Simulation summary

According to mBJ, the magnesium zinc oxide MgZnO2 (P3m1, trigonal) has a computed largest E_g near the Fermi energy of 3.347 eV and a computed E_gap (HOMO-LUMO) of 3.347 eV. As measured, MgZnO2 (alloy, P63mc) has a band gap of 4.5 eV (film).

According to PBEsol, the aluminum gallium nitride AlGaN2 (P3m1, trigonal) has a computed largest E_g near the Fermi energy of 2.673 eV and a computed E_gap (HOMO-LUMO) of 2.673 eV.

According to LAK, Ge3SiO8 (Cmmm, orthorhombic) has a computed largest E_g near the Fermi energy of 3.092 eV and a computed E_gap (HOMO-LUMO) of 3.092 eV.

According to HSE06@PBE, Mg2SnGeO6 (R3) has a computed largest E_g near the Fermi energy of 4.172 eV and a computed E_gap (HOMO-LUMO) of 4.172 eV.